First-principles data

formula, space group, case, theory, remark, result, observed
Ga2Al2N3As, Cm, +3% biaxial strain in the (010) plane, r²SCAN, -, density of states N(E) averaged over approximately EF ± 0.2 eV 0.079 states/eV per atom, -
magnesium copper oxide (Mg4CuO5), I4/m, -, MACE-MPA-0 (machine-learned potential), -, lowest Γ-point phonon frequency excluding acoustic modes (imaginary reported as negative) 185.0 cm^-1, -
indium sulfide (InS), I4/mcm, -, MACE-MPA-0 (machine-learned potential), -, cell volume per atom 27.0 Å³ per atom, InS (Pnnm): volume 23.29 Å³/atom (diffraction)
TiO2 (anatase), -, -, SevenNet-0 (machine-learned potential), without LO-TO splitting, maximum zone-center phonon frequency (no LO-TO splitting) 546 cm^-1, "highest zone-centre phonon 639 cm⁻¹ (anatase, powder, Raman)"
barium lead titanium oxide (BaPbTi2O6), Pmm2, +0.8% (010) biaxial strain, GGA-PBEsol, doubtful, directional harmonic mean hole mass ⟨1/mh*⟩⁻¹ 1.046 m₀, -
HfWSe2Te2, P3m1, -, r2SCAN+rVV10, -, density of states N(E) averaged over approximately EF ± 0.2 eV 0.259 states/eV per atom, -
Sb4Se3S3, Pmn21, -2.4% (010) biaxial strain, PBE+D3(BJ), -, directional harmonic mean hole mass ⟨1/mh*⟩⁻¹ 0.670 m₀; strain energy Es 7.943 meV per atom; mean in-plane stress σ∥ (positive = tensile) -2.127 GPa, -
magnesium cobalt oxide (MgCo4O5), P3m1, -, PBE+U, -, largest on-site spin moment 2.690 μB, -